Computed values

formula & space group & system & expt. & method & atomic volume [Å^3/atom] \\
\hline
In₂AlP₂Sb & P3m1 & - & - & DFT-PBEsol & 26.4 \\
γ-P₃N₅ & - & ε_[001] = -3.6%, uniaxial & unstrained P3N5 (Imm2): volume 9.25 Å³/atom (diffraction) & PET-MAD-S 1.6 (machine-learned potential) & 9.1 \\
NbPtSe4 & C2/m & - & - & PBE+D3(BJ) & 21.3 \\
ordered TiNCl₀.₅Br₀.₅ & Pmm2 & - & - & PET-OMat-S+D3(BJ) (machine-learned potential) & 17.2 \\